C4H9N4Sb (P-1): calculated and measured properties

Volume. Calculations give 10.24 Å³/atom with r2SCAN+rVV10. Measurements give 10.90 Å³/atom (213 K, diffraction).